Computed values

Task: estimate the DFT-r2SCAN result for SnSi3C2Ge2 (Pmm2) (+3% biaxial strain in the (001) plane).
Answer: longest distance from Ge to its first shell of neighbours 2.448 Å and strain normal to the (001) plane -2.309 %

Q: What does DFT (LDA) give for AuCu2Sn (Pmmn) (+2.25% shear strain between [001] and [010])?
A: The density of states within about 0.2 eV of the Fermi level is 0.262 states/eV per atom.

Task: estimate the rigid-ion Morse (force field) result for normal spinel dimagnesium titanate.
Answer: volume 11 Å³/atom

Task: estimate the PET-OMAD-S (machine-learned potential) result for tetragonal La3Si2N3O4 (I-4m2, no. 119).
Answer: lowest optical phonon at the zone centre (negative if imaginary) 42.34 cm⁻¹

Task: estimate the CHGNet 0.3.0 (machine-learned potential) result for monoclinic ordered Sc0.5Al0.5N (C2/m, no. 12) (+3% biaxial strain in the (001) plane).
Answer: volume 10 Å³/atom

Task: estimate the PET-OMAD-S (machine-learned potential) result for ZrMoN2 (P-3m1).
Answer: bulk modulus 282 GPa

Task: estimate the DFT-PBEsol result for orthorhombic GeSi2O6 (C222, no. 21) (+1% biaxial strain in the (100) plane).
Answer: electron effective mass 0.54 m_e

Task: estimate the DFT-PBEsol result for tetragonal Hf2ZrTiO8 (P-42m, no. 111) (+1.2% biaxial strain in the (001) plane) (remark: doubtful).
Answer: hole mass (harmonic mean over directions) 2.378 m_e

Q: What does PBE+U give for monoclinic CuVOF4 (P2_1/c, no. 14)?
A: The formation energy is -2.4 eV/atom.

Task: estimate the HSE06@PBE result for orthorhombic Ba2YGaTe5 (Cmc2_1, no. 36) (-2.4% uniaxial strain along [001]).
Answer: computed band gap 0.9 eV
Experiment gives unstrained Ba2YGaTe5 (Cmc21) a band gap of 1.08 eV (powder, diffuse reflectance).

Task: estimate the DFT-PBEsol result for TlGaTe2 (P4/mmm).
Answer: density 7.812 g/cm³, mean distance to the nearest neighbour 3.139 Å, lattice constant a 5.987 Å, lattice constant c 3.139 Å and mean distance from the Tl site to its 6 nearest neighbours 3.300 Å

Task: estimate the DFT (LDA) result for hexagonal NbWTe4 (P-6m2, no. 187) (-1% uniaxial strain along [1-100]).
Answer: density of states within about 0.2 eV of the Fermi level 0.592 states/eV per atom

Task: estimate the DFT-PBE result for monoclinic In2GeSiO7 (Cm, no. 8) (+2.4% biaxial strain in the (001) plane).
Answer: lattice constant a 6.882 Å, lattice constant b 9.076 Å, lattice constant c 4.790 Å, density 5.055 g/cm³, mean distance to the nearest neighbour 1.781 Å and shortest distance from Ge to its first shell of neighbours 1.751 Å

Q: What does PET-MAD-S 1.6+D3(BJ) (machine-learned potential) give for CdCl2 (Fm-3m)?
A: The formation energy is -1.2 eV/atom.
When CdCl2 (R-3m) is measured, the formation enthalpy is -391.5 kJ/mol (298 K).

Q: What does DFT-PBEsol give for Pb2ZrNbO6 (P4/mmm) (-1.5% uniaxial strain along [110])?
A: The density of states within about 0.2 eV of the Fermi level is 0.326 states/eV per atom, the energy relative to the unstrained cell is 1.573 meV/atom and the uniaxial stress, positive in tension is -2.253 GPa.

Q: What does rev-vdW-DF2 give for orthorhombic ordered SnS0.5Se0.5 (Pmn2_1, no. 31) (-3% biaxial strain in the (010) plane)?
A: The longest distance from S to its first shell of neighbours is 2.697 Å and the strain normal to the (010) plane is 1.615 %.

Q: What does MACE-MPA-0+D3(BJ) (machine-learned potential) give for cuprite (red copper oxide) (-0.75% uniaxial strain along [001]) (remark: without LO-TO splitting)?
A: The highest zone-center phonon is 634 cm-1.
Experiment gives unstrained Cu2O (Pn-3m) a highest zone-centre phonon of 79 meV, or 637 cm⁻¹ (Γ4- (Γ15-) mode).

Q: What does DFT-PBEsol give for rhombohedral InGa2Al2N5 (R3m, no. 160) (+3% uniaxial strain along [1-100])?
A: The computed smallest direct gap is 0.896 eV.

Q: What does PET-OMat-S (machine-learned potential) give for Ag2AuBi (F-43m) (remark: without LO-TO splitting)?
A: The highest zone-center phonon is 85 cm-1.

Q: What does DFT-PBEsol give for monoclinic Cs3Bi2 (C2/c, no. 15)?
A: The shortest distance from Bi to its first shell of neighbours is 2.940 Å and the longest distance from Bi to its first shell of neighbours is 2.940 Å.

Task: estimate the PBEsol+D3 result for magnesium monoxide (+3% uniaxial strain along [111]).
Answer: hole mass (harmonic mean over directions) 0.842 m_e

Task: estimate the GW (G0W0 from LDA) result for 3C-carborundum (+1.5% biaxial strain in the (001) plane, other dimensions held).
Answer: computed band gap 2.1 eV
In experiments on unstrained SiC (3C, F-43m), the band gap is 2.2 eV (bulk).

Task: estimate the PET-OMAD-S (machine-learned potential) result for orthorhombic Ta3CN2 (Amm2, no. 38) (+1% biaxial strain in the (010) plane).
Answer: energy relative to the unstrained cell 3.866 meV/atom and mean in-plane stress, positive in tension 5.405 GPa

Task: estimate the DFT-PBEsol result for WSi2 (Immm) (on the lattice of TiSi2).
Answer: density of states within about 0.2 eV of the Fermi level 0.310 states/eV per atom and mean Fermi velocity 5.894 10⁵ m/s

Q: What does SevenNet-0 (machine-learned potential) give for monoclinic Ga2AlP3 (Cc, no. 9) (+2.25% uniaxial strain along [001])?
A: The volume is 21 Å³/atom.

Task: estimate the AM05 result for an isolated sheet of MnBi2S4 (-0.5% biaxial strain in its plane).
Answer: magnetic moment 0.7 μB/atom

Q: What does DFT-PBE give for LaLuO3 (P3m1)?
A: The computed smallest direct gap is 4.492 eV.
In the lab, LaLuO3 (Pnma) shows an optical gap of 5.6 eV (at an unstated temperature, on a single crystal).

Task: estimate the MACE-MPA-0 (machine-learned potential) result for CaMnSi (P4/nmm) (remark: doubtful: it relaxed to a cell whose proportions differ from the given one's by over 8%).
Answer: volume 21 Å³/atom
In experiments on it, the volume is 20.81 Å³/atom (diffraction).

Q: What does MACE-MPA-0 (machine-learned potential) give for NiCo2B (Pnma)?
A: The shear modulus (Hill average) is 93.01 GPa, the Young's modulus (Hill average) is 246.1 GPa, the Poisson's ratio (Hill average) is 0.323, the longitudinal speed of sound in a polycrystal is 6.557 km/s, the transverse speed of sound in a polycrystal is 3.351 km/s and the elastic Debye temperature is 529.8 K.

Task: estimate the PET-OMat-S (machine-learned potential) result for Mg6AuSb (Amm2).
Answer: bulk modulus 41 GPa

Q: What does PW91 give for hexagonal ordered Ge0.75Si0.25 (P6_3mc, no. 186)?
A: The computed band gap is 0.2 eV.

Q: What does PBE+D3 give for tetragonal K2PbSnBr6 (P4/mmm, no. 123)?
A: The volume is 40 Å³/atom.